First-principles data

Cu3Mg(OH)6Cl2 in P-3m1; r²SCAN; magnetic moment: 0.2 μ_B/atom
orthorhombic Ca2Ge; vdW-DF3-opt2; lattice parameter a: 7.521 Å; b: 4.811 Å; c: 8.949 Å; vs lab value: a = 7.734, b = 4.834, c = 9.069 Å (diffraction, on the paper's own axes)
ZrSe3 in P2_1/m; rVV10; atomic volume: 25 Å³/atom; vs lab value: volume = 23.89 Å³/atom (diffraction)
Ni3Si in Pm-3m; OFR2; magnetic moment: 0.0 μ_B/atom
Dy2S3 in Pnma; rVV10; atomic volume: 22 Å³/atom; vs lab value: volume = 21.38 Å³/atom (diffraction)
EuMg2Sb2 in P-3m1, lattice parameters and atomic positions from r2SCAN+rVV10; CAM-B3LYP; computed energy band gap: 3.5 eV
AuIn2 in Fm-3m; B3LYP; compression modulus: 43 GPa
ZnTa2O6 in P42/mnm; revPBE+D3; atomic volume: 12 Å³/atom; vs lab value: ZnTa2O6 (Pbcn): volume = 11.32 Å³/atom (diffraction)